Calculated properties

In experiments on CrSiTe3 (R-3), the ordered moment is 2.86 μB (layered rhombohedral, single crystal, for Cr, 2 K, dc magnetization). Calculations on chromium silicon telluride (space group R3̄) with LDA yield a maximum site-projected spin moment of 3.455 μB.
With WC, we obtain for an ultrathin sheet of CdCl2-type cobalt chloride (space group R3̄m) (2-layer slab) a maximum site-projected spin moment of 2.445 μB.
With optB88-vdW, we obtain for a (10-10) film of ZnO (about 11 Å thick, with Ni for the outermost Zn) a maximum site-projected spin moment of 1.486 μB.
Calculations on a N atom occupying an O lattice site (6-fold site) in hexagonal lanthanum oxide (+1% (0001) epitaxial strain, dopant fraction 1/18) with LDA yield a maximum site-projected spin moment of 0.872 μB.
With SCAN, we obtain for a (001) slab of iron trigallide (space group P4₂/mnm) (16.2 Å thick) a maximum site-projected spin moment of 1.930 μB.
In experiments on unstrained NaCrS2 (R-3m), the ordered moment is 2.48 μB (for Cr, powder neutron diffraction). With r2SCAN+rVV10, we obtain for sodium chromium disulfide (space group R3̄m) (at a (0001) biaxial strain of -3%) a maximum site-projected spin moment of 2.990 μB.
With WC, we obtain for AlCrLa₂O₆ (space group R3̄) a maximum site-projected spin moment of 2.683 μB.
With HSE06@PBE, we obtain for a sheet of ReAg2Cl6 (space group R-3) (1 layer) a maximum site-projected spin moment of 2.165 μB.
Measurements on CoTiO3 (R-3) find an ordered moment of 3.08 μB (for Co, at 1.5 K, by neutron diffraction, on a powder). Calculations on ilmenite cobalt titanate with r2SCAN+rVV10 yield a maximum site-projected spin moment of 2.538 μB.
With PBE, we obtain for a neutral C vacancy (6-fold site) in aluminum carbide (space group C2/m) (+1.2% biaxial strain in the (112̄0) plane, 28-atom supercell) a maximum site-projected spin moment of 0.000 μB.
With HSE06, we obtain for a thin film exposing the (100) face of manganese phosphide (~8 Å thick, outermost P replaced by Te) a maximum site-projected spin moment of 3.721 μB.
Calculations on Ag₅Eu (space group P6/mmm) with PBEsol yield a maximum site-projected spin moment of 6.592 μB.
Calculations on a sheet of ScFeCl6 with PBE+U yield a maximum site-projected spin moment of 4.116 μB.
With HSE06, we obtain for a (001) slab of rock-salt nickel oxide (4.1 Å thick) (remark: not the ground state) a maximum site-projected spin moment of 1.717 μB.
Experimentally, KCrF3 (C2/m) has an ordered moment of 3.34 μB (for Cr, at 10 K, by neutron diffraction, on a polycrystal). Calculations on monoclinic potassium chromium trifluoride with vdW-DF-cx+U yield a maximum site-projected spin moment of 3.858 μB.
Calculations on rokühnite (H₄FeO₂Cl₂) with PBE yield a maximum site-projected spin moment of 3.349 μB.
With PBEsol, we obtain for Cr3FeO6 (space group R3) a maximum site-projected spin moment of 3.540 μB.
Calculations on VHfO₄ (space group I4̄m2) with PBEsol yield a maximum site-projected spin moment of 0.807 μB.
Experiment gives BaFe2P2O8 (R-3) an ordered moment of 5 μB (for Fe, powder neutron diffraction). With PBE, we obtain for BaFe2P2O8 (space group P-1) a maximum site-projected spin moment of 3.578 μB.
Experiment gives CrI3 (R-3) an ordered moment of 3 μB (for Cr, 4 K, neutron powder diffraction). Calculations on chromium triiodide (space group P3₁12) with LDA yield a maximum site-projected spin moment of 3.356 μB.
Calculations on a neutral Ge vacancy in zinc-blende SiGe (supercell of 32 atoms) with r²SCAN yield a maximum site-projected spin moment of 0.143 μB.
Calculations on MnSb2F12 (space group P-1) with rVV10 yield a maximum site-projected spin moment of 4.145 μB.
Calculations on an ultrathin sheet of BiI3-type vanadium(III) bromide (thickness 1 layer) with LDA yield a maximum site-projected spin moment of 1.819 μB.
Calculations on NiClI (space group R3m) with LDA+U yield a maximum site-projected spin moment of 1.455 μB.